PET-MAD-S 1.6 (machine-learned potential) run on ordered Hf0.5Zr0.25Ti0.25Si in Pm, +1.5% biaxial strain parallel to (001) finished: volume = 17 Å³/atom
DFT (PBE) run on HfZr2TiO8 in Amm2, at 12 GPa finished: volume = 10 Å³/atom
PET-OMat-S+D3(BJ) (machine-learned potential) run on Y4Sb2Te3 in P-43m finished: volume = 39 Å³/atom
MACE-MPA-0 (machine-learned potential) run on TaNb2N3 in Immm, under an applied pressure of 6 GPa finished: volume = 11 Å³/atom
DFT (PBE) run on IrCoSi4 in P4/mmm finished: volume = 14 Å³/atom
MACE-MPA-0 (machine-learned potential) run on double perovskite Ba2LuRuO6 (remark: not the ground state) finished: volume = 15 Å³/atom; vs measured: volume 14.15 Å³/atom (diffraction)
PET-OMat-S (machine-learned potential) run on Hf5NbCN5 in P3m1 finished: volume = 12 Å³/atom
DFT-LDA run on CdIn in P-6m2 finished: volume = 22 Å³/atom
DFT (PBEsol) run on wurtzite MgTe, initial structure: wurtzite finished: volume = 33 Å³/atom; vs measured: volume 33.00 Å³/atom (diffraction)
Tersoff (force field) run on R8 Ge finished: volume = 21 Å³/atom; vs measured: Ge (Fd-3m): volume 22.63 Å³/atom (diffraction)
DFT (PBE) run on Mg8Mn2Zn3C4 in Cmmm finished: volume = 14 Å³/atom
DFT (PBEsol) run on Pt3NiGeSi3 in Pm, under an applied pressure of 16 GPa finished: volume = 13 Å³/atom
PBE+D3(BJ) run on In8Te3Se3S2 in P3m1, +1.2% uniaxial strain along [1-100] finished: volume = 31 Å³/atom
PET-OMAD-S (machine-learned potential) run on lautite (CuAsS) in Pnma, +2% biaxial strain in the (001) plane finished: volume = 19 Å³/atom; vs measured: unstrained CuAsS (Pnma): volume 19.37 Å³/atom (diffraction)
DFT (PBE) run on Mn2CuZn in P4/mmm (remark: not the ground state) finished: volume = 13 Å³/atom
DFT (PBEsol) run on Ir2Si in P6_3/mmc finished: volume = 14 Å³/atom